MgZn3TeS3 (Cmc21); HSE06 hybrid DFT; calculated energy band gap: 2.99 eV
AsGe (I4_1/a); r2SCAN meta-GGA; ρ: 4.85 g/cm^3; E_hull (compound itself excluded from the hull): 149 meV per atom; energy of cohesion: 3.29 eV atom⁻¹; vs expt.: AsGe (tetragonal high-pressure phase (distorted NaCl), quenched, I4mm): density = 6.1 g/cm³ (X-ray density)
CoTaTe2 (P21/c), (100) surface; RPBE; H adsorption energy (RPBE): 0.36 eV
O40Ru12Sr7 (P-1); HSE06 hybrid DFT; calculated energy band gap: 1.87 eV
B1 CV, H(i) center; r2SCAN meta-GGA; binding energy of a single interstitial H atom: -1.69 eV; ΔV on adding one H atom: 3.6 Å3
As3Ba2La7S2Se4 (I4/mmm); r2SCAN meta-GGA; surface energy of the most stable facet and termination: 0.34 J m-2; electron work function for the energetically most favorable surface orientation and termination: 1.10 eV
Ca2Ir2Ni10Y3 (Imm2); r2SCAN meta-GGA; ΔEf: -0.33 eV atom⁻¹
FLa32O31S16Se8 (Pmm2); r2SCAN meta-GGA; calculated energy band gap: 1.25 eV
AgErMg (21-30) surface (P-62m); r2SCAN meta-GGA; surface formation energy: 1.13 J m-2
SrCd3B8O16 (P63); r2SCAN meta-GGA; ΔEf: -2.42 eV atom⁻¹
Ni2SnTe3 (P21); r2SCAN meta-GGA; ρ: 8.01 g/cm^3; E_hull (compound itself excluded from the hull): 76 meV per atom; energy of cohesion: 3.40 eV atom⁻¹; total density of states (TDOS) at EF: 0.53 per eV per atom
B2Fe3Ga (P6/mmm); r2SCAN meta-GGA; modulus of rigidity (G): 49 GPa; elastic modulus: 131 GPa
NiTa (Pmma); r2SCAN meta-GGA; ΔEf: -0.14 eV atom⁻¹
AsBrSe (P2_1/c); r2SCAN+rVV10; B0: 12 GPa
GaGeIrYb (Pnma); r2SCAN meta-GGA; ρ: 11.64 g/cm^3; E_hull (compound itself excluded from the hull): 32 meV per atom; energy of cohesion: 4.70 eV atom⁻¹; total density of states (TDOS) at EF: 1.12 per eV per atom
Al3Pd (111) surface (Cmcm); r2SCAN meta-GGA; surface formation energy: 1.07 J m-2
BaO6Pa2 (P-31m); r2SCAN meta-GGA; mean atomic volume: 18.6 Å^3/atom
O13Sr5V3 (P6_3/m); r2SCAN+U; B0: 74 GPa
Sr6RhCu5As6 (P-62m), (10-11) surface; r2SCAN meta-GGA; surface formation energy: 0.94 J m-2
As3Fe2GaO12 (C2); HSE06 hybrid DFT; net spin moment: 0.00 Bohr magnetons per atom
I2Pb2Te (R-3m); rev-vdW-DF2; ρ: 6.71 g/cm^3; E_hull (compound itself excluded from the hull): 9 meV per atom
Mo3Ru (Pm-3n), slab: large; RPBE (remark: +0.18 eV on another face); RPBE adsorption energy difference E_ads(N) − E_ads(O): -0.37 eV
CoNa2O6Te (R3); r2SCAN+U; mean atomic volume: 11.8 Å^3/atom
pseudobrookite-type O5Ti3; r2SCAN meta-GGA; mean atomic volume: 11.5 Å^3/atom; vs expt.: volume = 10.77 Å³/atom (diffraction)
Rh2O3(II)-type In2O3; HSE06 hybrid DFT; ΔEf: -1.58 eV atom⁻¹; vs expt.: In2O3 (Ia-3): formation enthalpy = -907.1 kJ/mol (298 K)
Mo6N21Ti13 (P-31m), rich: N; r2SCAN meta-GGA; γ (most stable face and termination, N-rich limit): 1.61 J m-2; work function of the most stable termination of the lowest-energy surface in the N-rich limit: 2.84 eV
CdHf (P4/mmm); r2SCAN meta-GGA; mean atomic volume: 21.4 Å^3/atom
OSiSr3 (P6_3cm); HSE06 hybrid DFT; ΔEf: -1.30 eV atom⁻¹
As2S3 (Pmn2_1); HSE06 hybrid DFT; calculated direct band gap: 3.06 eV; calculated band gap including spin-orbit coupling: 2.89 eV; vs expt.: As2S3 (monoclinic alpha (orpiment), P21/c): band gap = 2.7 eV (optical absorption); As2S3 (phase not stated): smallest direct gap = 2.9 eV (single crystal, optical absorption and reflectivity)
CoNi3Si8 (102) surface (I4/mmm), without spin polarization; r2SCAN meta-GGA; E_vac − EF: 4.86 eV
CrRbTe2 (R-3m); r2SCAN+rVV10; ρ: 5.34 g/cm^3; E_hull (compound itself excluded from the hull): -25 meV per atom; energy of cohesion: 3.19 eV atom⁻¹
AgFSSr (103) surface (P4/nmm); r2SCAN+rVV10; surface formation energy: 0.86 J m-2